Computed values

Calculations on monoclinic Hg3O(SO4) in Cm (treated as non-magnetic) with r²SCAN yield an enthalpy of formation of -0.85 eV atom⁻¹.

With GGA-PBE, we obtain for hexagonal TaMoOsP2 in P63mc an enthalpy of formation of -0.50 eV atom⁻¹.

With HSE06, we obtain for triclinic AgHg2AuO4 in P-1 a calculated Eg of 1.60 eV.

Calculations on rhombohedral ordered LuI1.5Cl1.5 in R32 with r2SCAN+rVV10 yield a volume per atom of 45.4 Å^3/atom.

When U6Ni (I4/mcm) is measured, the volume is 20.01 Å³/atom (diffraction). With GGA-PBE, we obtain for tetragonal U6Ni in I4/mcm a volume per atom of 19.5 Å^3/atom.

Calculations on orthorhombic Sc3NiSi5 in Cmmm with r²SCAN yield a magnetic moment of 0.00 Bohr magnetons per atom.

Calculations on monoclinic Cu2SiS3 in Cc with DD-r2SCANH with spin-orbit coupling yield a lowest direct band-to-band transition energy minus band gap in DD-r2SCANH of 0.00 eV.

Calculations on tetragonal Nd2O3 (neodymium(III) oxide) in P4/mbm with r²SCAN (remark: 4f moments left out) yield a magnetic moment of 0.00 Bohr magnetons per atom.

Calculations on tetragonal Cs2RuCl4F2 in I4/mmm with r2SCAN+rVV10 yield a calculated smallest valence-to-conduction band separation at the same k-point of 0.77 eV.

Calculations on tetragonal GdSF (gadolinium fluorosulfide) in P4/nmm with r²SCAN yield a magnetic moment of 2.33 Bohr magnetons per atom.

With r2SCAN+rVV10, we obtain for tetragonal NaF2 in I4/mmm a volume per atom of 13.0 Å^3/atom.

Calculations on FeB-type HfSi in Pnma with GGA-PBE yield a modulus of rigidity of 94.2 GPa and a Young's modulus E of 234 GPa.

Calculations on monoclinic ordered K0.2Li0.8Br in P21 with r2SCAN+rVV10 yield a volume per atom of 27.6 Å^3/atom.

Experiment gives CdIn2Se4 (P-42m) a density of 5.54 g/cm³ (direct experimental density, not x-ray). Calculations on spinel CdIn2Se4 in Fd-3m with r²SCAN yield a ρ of 5.84 g/cc, an energy relative to competing phases of 19 meV/atom and a cohesive energy of the solid of 3.00 eV atom⁻¹.

When Bi2CuO4 (P4/ncc) is measured, the volume is 14.96 Å³/atom (75 K, diffraction). Calculations on Bi2CuO4 in Pnnm with r²SCAN yield a volume per atom of 15.1 Å^3/atom.

Calculations on rhombohedral LiPbF3 in R-3 with r2SCAN+rVV10 yield a modulus of rigidity of 12 GPa and a Young's modulus E of 31 GPa.

With GGA-PBE, we obtain for GdCuOSe in P4/nmm a maximum on-site magnetic moment of 6.77 μ_B, a μ0M of 0.00 T and an energy of the lowest non-ferromagnetic order relative to the ferromagnetic state of -7 meV per magnetic atom.

Calculations on orthorhombic HoNiC2 in Amm2 with GGA-PBE yield an enthalpy of formation of -0.35 eV atom⁻¹.

As measured, ZnGeP2 (I-42d) has a density of 4.17 g/cm³ (chalcopyrite). Calculations on chalcopyrite ZnGeP2 in I-42d with r²SCAN yield a ρ of 4.17 g/cc, an energy relative to competing phases of -42 meV/atom and a cohesive energy of the solid of 3.32 eV atom⁻¹.

Calculations on trigonal Cs3Sn2HO3 in P-3m1 with vdW-DF3-opt2 yield a magnetic moment of 0.00 Bohr magnetons per atom.

With r²SCAN, we obtain for rhombohedral LiMo2S4F in R-3m a magnetic moment of 0.00 Bohr magnetons per atom.

Calculations on monoclinic Rb2CoFeO4 in Pc (transition: Curie) with r2SCAN+U fit to orders, Monte Carlo yield a Curie temperature from energy mapping of 791 K.

Calculations on cubic MnRu3C in Pm-3m with GGA-PBE yield a magnetic moment of 0.61 Bohr magnetons per atom.

Calculations on monoclinic Sr2PO3F3 in Cc with an optimally tuned hybrid (PBE-based) yield an optimally tuned αSR of 36.5 % and a ⟨r²⟩ − ⟨r⟩² of the Wannier function used for tuning of 1.52 Å².